Task: estimate the HSE06@PBE result for a neutral Zn-on-Mg antisite (site 2 of 2) in Mg3 O4 Zn1 (#65) (32-atom host supercell).
Answer: calculated largest energy gap near the Fermi level 5.077 eV and calculated energy separation between the highest filled and lowest empty states 5.077 eV

Task: estimate the DFT (PBEsol) result for Mg1 O4 Zn3 (#115).
Answer: calculated largest energy gap near the Fermi level 1.145 eV and calculated energy separation between the highest filled and lowest empty states 1.145 eV
In experiments on Mg1 O4 Zn3 (alloy, P63mc), the band gap is 3.83 eV (film, optical absorption).